r2SCAN meta-GGA run on HfTiMo2Si4 in Pm finished: theoretical band gap E_g = 0.0 eV
rigid-ion Morse (force field) run on orthorhombic ordered Si0.75Ge0.25O2 in Pmmm, uniaxial strain ∥ [100]: +1.5% finished: atomic volume = 9 Å^3/atom
GGA-PBEsol run on monoclinic ordered YSc0.5Al0.5N2 in P2/m finished: theoretical smallest valence-to-conduction band gap at the same k-point = 0.155 eV
HSE06@PBE run on Ga4SeS3 in P3m1, +2.4% uniaxial strain along [1-100], other dimensions held finished: theoretical band gap E_g = 1.9 eV
optB88-vdW run on orthorhombic ordered Sn0.5Si0.5O2 in C2221 (remark: doubtful: it relaxed to a cell whose proportions differ from the given one's by over 8%) finished: electron band mass = 0.47 m_e
vdW-DF-cx run on LaYSc2O6 in Cm finished: theoretical band gap E_g = 3.2 eV
GGA-PBEsol run on rocksalt sodium fluoride in Fm-3m finished: lattice constant a = 4.628 Å, density ρ = 2.813 g cm⁻³, average distance from each atom to its closest neighbor = 2.314 Å [experiment: a = 4.634 Å (303 K, diffraction), density = 2.78 g/cm³ (villiaumite)]
WC run on cubic Ti3CoSi8 in Pm-3m finished: theoretical band gap E_g = 0.0 eV